Formula, Symmetry, Functional, Bulk elastic modulus [GPa], observed
Ti2SnC MAX phase, P63/mmc, OFR2, 148, "bulk modulus 152 GPa (211 MAX phase, hexagonal, powder, 300 K, high-pressure synchrotron XRD in DAC)"
B1 rubidium fluoride, -, vdW-DF2, 29, "bulk modulus 26.2 GPa (NaCl structure, 298 K, adiabatic)"
Co3Al2Si3O12 garnet, -, r2SCAN, 184, -
orthorhombic lanthanum gallate, -, "PBEsol, under hydrostatic pressure", 171, bulk modulus 172 GPa (isothermal equation of state from diffraction to 2.2 GPa)
1T-vanadium diselenide, P-3m1, optB86b-vdW, 41, "bulk modulus 46.5 GPa (1T trigonal, 300 K, high-pressure powder x-ray diffraction)"
lanthanum zirconate, Fd-3m, optB88-vdW, 163, "bulk modulus 168 GPa (powder, synchrotron XRD in a diamond anvil cell)"
Nb2SnC MAX phase, P63/mmc, "PET-OMAD, Reuss's bound at 300 K, on a structure that the potential relaxed and DFT didn't", 152, "bulk modulus 180 GPa (211 MAX phase, hexagonal, powder, 300 K, high-pressure synchrotron XRD in DAC)"
chalcopyrite zinc germanium phosphide, -, "vdW-DF3-opt2, under hydrostatic pressure", 78, bulk modulus 79 GPa (energy-dispersive x-ray diffraction in a diamond anvil cell)
B3 aluminum arsenide, -, "PET-OMat, Reuss's bound at 300 K, on a structure that the potential relaxed and DFT didn't", 66, bulk modulus 78.1 GPa
C15 ZrCr2, Fd-3m, rev-vdW-DF2, 187, bulk modulus 162 GPa (C15)
sodium beta-alumina, P63/mmc, optB86b-vdW, 156, "bulk modulus 150 GPa (beta alumina, ceramic, nominal composition)"
sodium bromate, P213, optB88-vdW, 34, "bulk modulus 30.8 GPa (298 K, adiabatic)"
zinc-blende AlP, F-43m, HSEsol, 93, bulk modulus 95 GPa
rock-salt CaO, Fm-3m, "PET-OMat, Reuss's bound at 300 K, on a structure that the potential relaxed and DFT didn't", 100, "bulk modulus 111 GPa (lime, 298 K, isothermal)"
hexagonal magnesium diboride, -, "PBE, Reuss's bound, as under hydrostatic pressure", 144, "bulk modulus 155 GPa (hexagonal MgB2 (AlB2 type), powder, 300 K, synchrotron x-ray diffraction in diamond anvil cell)"
layered LiCoO2, R-3m, "r2SCAN+D3, Reuss's bound, as under hydrostatic pressure", 164, bulk modulus 149.2 GPa
hcp Sc, P63/mmc, optB88-vdW, 57, "bulk modulus 58.4 GPa (hcp, 298 K)"
eitelite Na2Mg(CO3)2, -, "HSE06+D3, Reuss's bound, as under hydrostatic pressure", 76, "bulk modulus 71.1 GPa (single crystal, synchrotron single-crystal XRD in a diamond-anvil cell to 13.7 GPa)"
B1 cerium monosulfide, -, AM05, 97, bulk modulus 82 GPa (static compression)
B2 ruthenium aluminide, Pm-3m, rev-vdW-DF2, 212, bulk modulus 208 GPa
zirconium silicate, I41/amd, PBE+D3, 214, "bulk modulus 227.9 GPa (zircon, single crystal, 298 K, adiabatic, nonmetamict)"
scheelite-type barium molybdate, -, "vdW-DF2, under hydrostatic pressure", 58, "bulk modulus 56 GPa (scheelite, high-pressure synchrotron powder X-ray diffraction)"
sillenite bismuth silicon oxide, -, r2SCAN0, 66, "bulk modulus 63 GPa (powder, synchrotron X-ray diffraction under pressure)"
wolframite-type magnesium tungstate, P2/c, PBE+D3, 141, "bulk modulus 160 GPa (wolframite, powder, high-pressure x-ray diffraction)"
Ba4Ru3O10, Cmce, r2SCAN+D3, 112, bulk modulus 113.3 GPa (X-ray diffraction to 5.4 GPa)
fluorite-type AuIn2, -, "PBEsol, Reuss's bound at 300 K, on the crystal relaxed again in that", 63, -
calcite calcium carbonate, R-3c, HSEsol, 84, "bulk modulus 74.68 GPa (calcite, 298 K, adiabatic, Hill average of single-crystal stiffnesses, ultrasonic pulse)"
LaRu4P12, Im-3, revPBE, 157, "bulk modulus 172 GPa (powder, high-pressure synchrotron XRD)"
orthorhombic tin selenide, Pnma, BEEF-vdW, 20, "bulk modulus 31.1 GPa (alpha-SnSe, GeS type, orthorhombic Pnma, synchrotron powder XRD in DAC)"
L12 ZrRh3, Pm-3m, LAK, 195, -
zircon-type holmium orthovanadate, -, AM05, 138, "bulk modulus 143 GPa (powder, high-pressure X-ray diffraction in argon)"
zircon-type LuPO4, I41/amd, "PBE, Reuss's bound, as under hydrostatic pressure", 135, "bulk modulus 184 GPa (powder, high-pressure X-ray diffraction)"